Simulation summary

## MgSc2S4 in R3m
DFT (LDA) results
average volume per atom: 21.7 A^3/atom
experiment: MgSc2S4 (Fd-3m): volume = 21.43 Å³/atom (diffraction)